Compound; Space group; Functional; Remark; Calculated band gap [eV]; experiment
MgNZr3; Cmcm; DFT-r2SCAN; -; 0.00; -
Mn2PaTaO8; Imm2; DFT-HSE06; -; 1.77; -
MoPd2Pt3; Cmmm; DFT-r2SCAN; -; 0.00; -
C11H11N3O2S; P-1; r2SCAN+rVV10; -; 3.37; -
CaNiF5; C2/c; DFT-HSE06; -; 3.45; -
CsCa(N3)3·H2O; P-1; DFT-HSE06; -; 5.41; -
C24H28B2N16O2Sr; P-1; DFT-HSE06; -; 5.50; -
Na4AgVCl8; Cmmm; DFT-HSE06; -; 2.30; -
Fe2I8In; Cm; r2SCAN+U+rVV10; -; 0.81; -
Mg3Ru2Sn3Zn; P-62m; DFT-HSE06; -; 0.00; -
La8OP3S4; R-3m; r2SCAN+rVV10; -; 0.00; -
C6Nb5Sc; C2/m; DFT-r2SCAN; -; 0.00; -
spinel CuFeRh4S8; F-43m; DFT-r2SCAN; -; 0.54; -
BiCaO5V; P-1; DFT-HSE06; -; 4.02; -
CeLi3Np2Se6; C2/m; DFT-HSE06; -; 1.35; -
Bi3O7P; C2/m; DFT-HSE06; -; 3.52; -
BiIO4; Pca21; DFT-HSE06; -; 3.54; band gap 3.0 eV (powder, UV-vis diffuse reflectance)
Ca7GeN6; Pbcn; DFT-HSE06; -; 2.78; -
Lu2MgO6W; P1; r2SCAN+U; -; 2.06; -
K2LiNaSe2; Ibam; DFT-HSE06; -; 3.31; -
AlPTe4; P-42c; DFT-HSE06; -; 1.04; -
PbPuRb2Te4; P2/m; DFT-HSE06; HSE06 closes the semilocal gap, though in our runs on magnetic salts it nearly always widened so narrow a gap, so its electrons may have settled in another state; 0.00; -
Ce(HCO2)3; R3m; DFT-HSE06; -; 4.33; -
CuRhTi; C2/c; DFT-r2SCAN; -; 0.00; -